- SnPbCdZnK2Rb2 in Cm, 1 + 1 superlattice: PET-MAD-S 1.6 (machine-learned potential) volume 39.6 Å³ per atom
- Ga2AuPdZr2 in P-6m2, 1 + 1 superlattice: PET-OMAD-S (machine-learned potential) volume 17.2 Å³ per atom
- Ga2Y in Fd-3m: r2SCAN meta-GGA volume 19.4 Å³ per atom [observed: Ga2Y (P6/mmm): volume 21.05 Å³/atom (diffraction)]
- WVBC in Pmn2_1, 1 + 1 superlattice: PET-OMat-S (machine-learned potential) volume 10.4 Å³ per atom